Simulation summary

PET-OMat-S (machine-learned potential) gives 1T-PdSe2 [P-3m1] (+2.25% shear strain between [0001] and [1-100]) (remark: without LO-TO splitting) a highest Γ-point phonon frequency of 236 1/cm. When unstrained PdSe2 (orthorhombic puckered pentagonal layered, Pbca) is measured, the highest zone-centre phonon is 271.5 cm⁻¹ (300 K, Raman).